First-principles data

## trigonal magnesium zinc oxide (MgZn2O3) in P-3m1, no. 164, +1.5% biaxial strain in the (0001) plane
DFT-PBEsol results
calculated smallest valence-to-conduction band gap at the same k-point: 1.758 eV
expt.: MgZn2O3 (alloy, P63mc): band gap = 3.99 eV (film, optical transmission)

## monoclinic lutetium gallium oxide (LuGa3O6) in Cm, no. 8
HSE06@PBE results
calculated smallest valence-to-conduction band gap at the same k-point: 4.374 eV

## orthorhombic cadmium tin oxide (CdSnO2) in Pmm2, no. 25
DFT (LDA) results
calculated smallest valence-to-conduction band gap at the same k-point: 0.344 eV

## tetragonal sodium aluminum telluride (NaAlTe2) in I4/mcm, no. 140, -1.5% biaxial strain in the (001) plane
WC results
calculated smallest valence-to-conduction band gap at the same k-point: 1.203 eV

## Ba2CaHf3O9 in P4/mmm
PBE0@PBE results
calculated smallest valence-to-conduction band gap at the same k-point: 6.364 eV

## arsenious sulfide, two-dimensional crystal, +2% uniaxial strain in its plane, at right angles to a shortest lattice vector
DFT-PBEsol results
calculated smallest valence-to-conduction band gap at the same k-point: 2.119 eV

## orthorhombic copper bismuth oxide (CuBiO2) in Pnma, no. 62
HSE06+D3(BJ) results
calculated smallest valence-to-conduction band gap at the same k-point: 1.616 eV

## Mg2Br3I in P3m1, +1.5% uniaxial strain along [11-20]
DFT-r2SCAN results
calculated smallest valence-to-conduction band gap at the same k-point: 3.751 eV

## hexagonal tungsten molybdenum sulfide (W3MoS8) in P-6m2, no. 187, -0.5% uniaxial strain along [1-100]
GFN1-xTB (tight binding) results
calculated smallest valence-to-conduction band gap at the same k-point: 1.100 eV
expt.: Mo0.25W0.75S2 (alloy, P63/mmc): optical gap = 1.9 eV (1 layer, reflectance contrast at room temperature)

## matlockite (PbFCl) in P4/nmm, +3% biaxial strain in the (001) plane, other dimensions held
HSE06@PBE results
calculated smallest valence-to-conduction band gap at the same k-point: 4.414 eV
expt.: unstrained PbFCl (P4/nmm): band gap = 5.2 eV (single crystal, reflection spectroscopy)

## hexagonal tungsten molybdenum sulfide (WMo3S8) in P-6m2, no. 187, +0.75% uniaxial strain along [11-20]
GFN1-xTB (tight binding) results
calculated smallest valence-to-conduction band gap at the same k-point: 0.983 eV

## germanium(II) sulfide, two-dimensional crystal, -2.4% biaxial strain in its plane
DFT (LDA) results
calculated smallest valence-to-conduction band gap at the same k-point: 1.474 eV

## Sb2Se3 in Pnma, +3% uniaxial strain along [010]
HSE06@PBE results
calculated smallest valence-to-conduction band gap at the same k-point: 1.150 eV
expt.: unstrained Sb2Se3 (orthorhombic, Pnma): smallest direct gap = 1.17 eV (298 K)

## Zn3Sb2O8 in C2/c
DFT-PBEsol results
calculated smallest valence-to-conduction band gap at the same k-point: 1.314 eV

## rhombohedral scandium sodium fluoride (ScNaF4) in R-3m, no. 166
DFT-PBEsol results
calculated smallest valence-to-conduction band gap at the same k-point: 6.276 eV

## trigonal gallium scandium nitride (GaScN2) in P3m1, no. 156
DFT-PBE results
calculated smallest valence-to-conduction band gap at the same k-point: 2.171 eV

## tetragonal calcium titanium trioxide in P4mm, no. 99
PBE0 results
calculated smallest valence-to-conduction band gap at the same k-point: 5.256 eV
expt.: CaTiO3 (orthorhombic perovskite, Pnma): smallest direct gap = 3.5 eV (Gamma-Gamma, approximate)

## orthorhombic ZrHf2GeO8 in Pmm2, no. 25
GW (G₀W₀@PBE) results
calculated smallest valence-to-conduction band gap at the same k-point: 2.079 eV

## rhombohedral cesium lanthanum sulfide (CsLaS2) in R-3m, no. 166, +3% biaxial strain in the (0001) plane, other dimensions held
HSE06@PBE results
calculated smallest valence-to-conduction band gap at the same k-point: 3.596 eV

## trigonal In6NAs5 in P3m1, no. 156
B3LYP results
remark: doubtful: the run may have ended in a false, metastable or unconverged electronic or spin state
calculated smallest valence-to-conduction band gap at the same k-point: 0.465 eV

## triclinic Sn4Si4Te9S3 in P1, no. 1, on the lattice of Sn4Ge4Te9S3
DFT-HSE06 results
calculated smallest valence-to-conduction band gap at the same k-point: 1.502 eV

## trigonal indium gallium aluminum phosphide (InGaAlP3) in P3m1, no. 156
PBEsol+D3(BJ) results
calculated smallest valence-to-conduction band gap at the same k-point: 1.016 eV

## tetragonal In4P2AsSb in P-4m2, no. 115, at 4 GPa
DFT-HSE06 results
calculated smallest valence-to-conduction band gap at the same k-point: 0.753 eV

## rhombohedral potassium bismuth telluride (KBiTe2) in R-3m, no. 166, on the lattice of TlBiTe2
HSE06@PBE results
calculated smallest valence-to-conduction band gap at the same k-point: 1.818 eV

## titanium(IV) oxide-II in Pbcn, no. 60
DFT-PBEsol results
calculated smallest valence-to-conduction band gap at the same k-point: 2.721 eV
expt.: TiO2 (anatase, I41/amd): smallest direct gap = 3.98 eV (experiment quoted from earlier work)

## cubic diamond (carbon), +1% biaxial strain in the (001) plane, other dimensions held
DFT-HSE06 results
calculated smallest valence-to-conduction band gap at the same k-point: 6.725 eV
expt.: unstrained C (diamond, Fd-3m): smallest direct gap = 7.4 eV (single crystal, 300 K, type IIa, optical)

## cristobalite-like germanium(IV) selenide in I-42d, no. 122
DFT (LDA) results
calculated smallest valence-to-conduction band gap at the same k-point: 1.308 eV
expt.: GeSe2 (P21/c): band gap = 2.74 eV (at an unstated temperature)

## Bi5SbTe9, two-dimensional crystal, +0.5% biaxial strain in its plane
HSEsol results
calculated smallest valence-to-conduction band gap at the same k-point: 1.524 eV

## rhombohedral scandium indium nitride (ScInN2) in R3m, no. 160
DFT-r2SCAN results
calculated smallest valence-to-conduction band gap at the same k-point: 1.672 eV

## rhombohedral scandium indium gallium oxide (ScIn2GaO6) in R3, no. 146, +3% biaxial strain in the (0001) plane
DFT-HSE06 results
calculated smallest valence-to-conduction band gap at the same k-point: 3.460 eV

## wurtzite boron nitride
optB88-vdW results
calculated smallest valence-to-conduction band gap at the same k-point: 8.379 eV
expt.: BN (hexagonal (layered), P63/mmc): smallest direct gap = 6.42 eV (film, 300 K, photocurrent excitation spectroscopy)

## rhombohedral SnSSe in R3m, no. 160, -1.6% uniaxial strain along [1-100]
PBE0@PBE results
calculated smallest valence-to-conduction band gap at the same k-point: 1.793 eV